DFT results

Compound, Space group, Case, Theory, Remark, Result, experiment
C8H12Cl4N4O2V2, "P-1, No. 2", at 0.5 GPa, HSE06+D3, -, largest local magnetic moment (spin contribution) 1.047 μB, -
MnAl2TiO6, "R3, No. 146", "+1% biaxial strain in the (0001) plane, other dimensions held", DFT (PBEsol), not the ground state, "largest local magnetic moment (spin contribution) 4.065 μB; elastic strain energy 3.186 meV per atom; average in-plane normal stress (+ tensile, − compressive) 5.290 GPa", -
LaV2O6, "C2/m, No. 12", +3% biaxial strain in the (010) plane, HSE06 hybrid DFT, -, largest local magnetic moment (spin contribution) 0.576 μB, -
Na3CrH6, "C2/m, No. 12", -, DFT-LDA, -, largest local magnetic moment (spin contribution) 2.867 μB, -
K2BaIrO4, "I-4m2, No. 119", -, r2SCAN0, -, largest local magnetic moment (spin contribution) 1.781 μB, -
Ba4MgCr5O15, "P2/m, No. 10", -, r2SCAN meta-GGA, -, largest local magnetic moment (spin contribution) 2.150 μB, -
Nd2CuO4, I4/mmm, at 6 GPa, HSE06 hybrid DFT, doubtful, largest local magnetic moment (spin contribution) 2.815 μB, "Nd2CuO4 (I4/mmm) at ambient pressure: ordered moment 1.3 μB (for Nd, 0.4 K, neutron diffraction)"
Hf6MnAsP, "P-6, No. 174", spins alternating (10-10) planes, optPBE-vdW, doubtful, largest local magnetic moment (spin contribution) 0.614 μB, -